Simulation summary

- Ba2OsBiO6 (R-3): HISS (remark: not the ground state; without LO-TO splitting) ω_max(Γ) 793 cm^-1
- trigonal Al5GaSbAs5 (P3m1, no. 156), biaxial ε∥ = -3%, (0001) plane: DFT-HSE06 strain perpendicular to the (0001) plane 1.367 %
- orthorhombic SeO2 (Fdd2, no. 43): PET-OMat-S+D3(BJ) (machine-learned potential) (remark: doubtful: it relaxed to a cell whose proportions differ from the given one's by over 8%) cell volume per atom 14 Å³/atom [observed: SeO2 (P42/mbc): volume = 14.58 Å³/atom (139 K, diffraction)]
- orthorhombic IrSiGe (Pmn21, no. 31): PET-OMat-S (machine-learned potential) (remark: without LO-TO splitting) ω_max(Γ) 425 cm^-1
- FeB-type MnB (Pnma, no. 62): TM theoretical electronic band gap 0.0 eV [observed: band gap = 0 eV (a metal, no gap)]
- SrCdZnSi2 (I-4m2): SevenNet-l3i5 (machine-learned potential) cell volume per atom 21 Å³/atom
- In3Ga2P4As (Imm2): DFT-PBEsol me* 0.05 mₑ
- tetragonal TiAg4Te4 (I-42m, no. 121), biaxial ε∥ = -1.5%, (110) plane: PET-OMAD-S+D3(BJ) (machine-learned potential) ΔE vs. the undeformed cell 2.779 meV per atom, half-trace of the in-plane stress tensor (compression negative) -1.135 GPa
- tetragonal Pb5C4Ge (I-4m2, no. 119): AM05 cell volume per atom 22 Å³/atom
- tetragonal ordered Mg0.6Cd0.4Se (I-4m2, no. 119), using the Mg3Hg2Se5 cell parameters: PET-MAD-S 1.6 (machine-learned potential) (remark: without LO-TO splitting) ω_max(Γ) 318 cm^-1
- trigonal ordered In0.25Al0.75Sb0.5P0.5 (P3m1, no. 156): DFT-PBEsol cell volume per atom 26 Å³/atom
- trigonal WInAlO6 (P312, no. 149): DFT-PBEsol εs 28